DFT results

Q: What does PBE+D3(BJ) give for TiVS2Se2 [P2/m]?
A: The DOS within ~0.2 eV of EF is 0.567 states/eV per atom, the spin polarization near EF is 25.92 % and the largest atomic spin magnetic moment is 0.515 μB.

Q: What does PW91 give for Ta2Nb3MoC6 [P3m1] ((11-20) biaxial strain, ε = -3%)?
A: The DOS within ~0.4 eV of EF is 0.363 states/eV per atom.

Q: What does GGA-PBEsol give for NiIn2S4 thiospinel (-2.25% strain along [111], no Poisson relaxation)?
A: The DOS within ~0.4 eV of EF is 0.670 states/eV per atom, the spin polarization near EF is -19.31 %, the largest atomic spin magnetic moment is 0.583 μB, the energy difference ΔE with respect to the unstrained lattice is 3.873 meV atom⁻¹ and the axial stress under uniaxial loading (tensile positive) is -2.851 GPa.

Task: estimate the MACE-MPA-0 (machine-learned potential) result for Na3PS2Se2 [Cc] (ordered, space group P1).
Answer: volume per atom 23.8 Å³ per atom

Task: estimate the mBJ result for ZnSiN2 [R3m].
Answer: calculated direct band gap 1.185 eV

Q: What does LDA give for CSn5 [Imm2] (at a pressure of 2 GPa)?
A: The volume per atom is 25.1 Å³ per atom.

Q: What does GGA-PBE give for WSiC2 [P3m1] (-1% strain applied along the [11-20] axis)?
A: The DOS within ~0.4 eV of EF is 0.333 states/eV per atom.

Q: What does HSE06@PBE give for Ga5AlP4As2 [Cm]?
A: The calculated direct band gap is 2.147 eV.

Q: What does r²SCAN give for AgCuAl [P3m1] (at a pressure of 9 GPa)?
A: The lowest ω_opt(Γ) (< 0 if imaginary) is 89.32 cm⁻¹.

Task: estimate the PBE+D3(BJ) result for InGaSSe [P-6m2] ((0001) biaxial strain, ε = +0.75%) (remark: without LO-TO splitting).
Answer: top zone-centre optical mode 311 cm⁻¹

Q: What does LDA give for Hf2IrAgSn2 [R3m]?
A: The lowest ω_opt(Γ) (< 0 if imaginary) is 74.91 cm⁻¹.

Task: estimate the PW91 result for HgTe2I [Pmma].
Answer: DOS within ~0.2 eV of EF 0.424 states/eV per atom

Q: What does GGA-PBE give for Mg2ZrSiO6 [R3]?
A: The lowest ω_opt(Γ) (< 0 if imaginary) is 201.3 cm⁻¹.

Task: estimate the GGA-PBE result for spinel MnGa2O4 (remark: not the ground state).
Answer: magnetization M 0.71 μB/atom

Task: estimate the r²SCAN+D3(BJ)-ATM result for B6N5P [Cm] ((010) biaxial strain, ε = -2%).
Answer: calculated direct band gap 2.509 eV

Q: What does SevenNet-l3i5 (machine-learned potential) give for Ta5Al2C3 [R-3m]?
A: The compression modulus is 194 GPa.

Q: What does GGA-PBEsol give for NaZnP [P63mc]?
A: The formation energy from the elements is -0.36 eV atom⁻¹.

Task: estimate the GFN1-xTB (tight binding) result for GaAl3As4 [P2/m] ((100) biaxial strain, ε = -1%) (remark: doubtful: it relaxed to a cell whose proportions differ from the given one's by over 8%).
Answer: energy difference ΔE with respect to the unstrained lattice 1.755 meV atom⁻¹ and mean in-plane normal stress in the tension-positive convention -1.518 GPa

Q: What does GGA-PBEsol give for Mg2Ni3Ga [R-3m] (+4.5% strain applied along the [1-100] axis)?
A: The calculated band-gap energy is 0.00 eV.

Task: estimate the revPBE result for Ba3ZrHf2O9 [P4/mmm] (+3% strain along [001], no Poisson relaxation).
Answer: electron effective mass 0.50 mₑ

Q: What does LDA give for Hf2GeSiO8 [Cmm2] (remark: doubtful: it includes the strain energy of another functional's geometry)?
A: The formation energy from the elements is -3.07 eV atom⁻¹.

Q: What does r²SCAN give for FeCoNi2 [R-3m] ((0001) biaxial strain, ε = -1.5%)?
A: The DOS within ~0.2 eV of EF is 0.847 states/eV per atom, the average band velocity magnitude at EF is 3.711 10⁵ m/s, the spin polarization near EF is -69.52 % and the largest atomic spin magnetic moment is 2.742 μB.

Task: estimate the PBE+rVV10L result for SrAl2ZrO6 [I-42m] (at a pressure of 5 GPa).
Answer: calculated band-gap energy 2.86 eV

Q: What does PW91 give for L12 Pt3Fe [Pm-3m] (remark: not the ground state)?
A: The magnetization M is 1.08 μB/atom.
In the lab, Fe0.25Pt0.75 (alloy, Fm-3m) shows a saturation moment per atom of 0.94 μB (4.2 K, magnetization).

Task: estimate the MACE-MPA-0 (machine-learned potential) result for IrCoGe2 [P21].
Answer: volume per atom 13.9 Å³ per atom

Q: What does GW (G0W0 from PBE) give for cubic CsSnBr3 ((111)-plane biaxial strain: +2.4%, cell clamped out of plane)?
A: The calculated band-gap energy is 1.05 eV.

Task: estimate the MACE-MPA-0 (machine-learned potential) result for PdNi3Ge2Si2 [Pm].
Answer: formation energy from the elements -0.40 eV atom⁻¹

Task: estimate the GGA-PBE result for Ga3Al3N4As2 [Cm].
Answer: lowest ω_opt(Γ) (< 0 if imaginary) 47.53 cm⁻¹

Q: What does PET-OMat-S (machine-learned potential) give for Co3GeSi2 [Cmmm] ((010) biaxial strain, ε = +1%)?
A: The volume per atom is 11.5 Å³ per atom.

Task: estimate the GGA-PBEsol result for La5YO9 [P3m1] (remark: doubtful).
Answer: electron effective mass 1.36 mₑ

Task: estimate the GGA-PBEsol result for CaCu2ZrS4 [Pc] ((100)-plane biaxial strain: +3.6%, cell clamped out of plane).
Answer: mean nearest-neighbour distance 2.377 Å, shortest Zr nearest-neighbour distance 2.534 Å and maximum first-shell bond length around zirconium 3.015 Å

Task: estimate the GGA-PBEsol result for CuZn2GaS4 [I-42m] (+0.75% uniaxial strain along [001]) (remark: without LO-TO splitting).
Answer: top zone-centre optical mode 350 cm⁻¹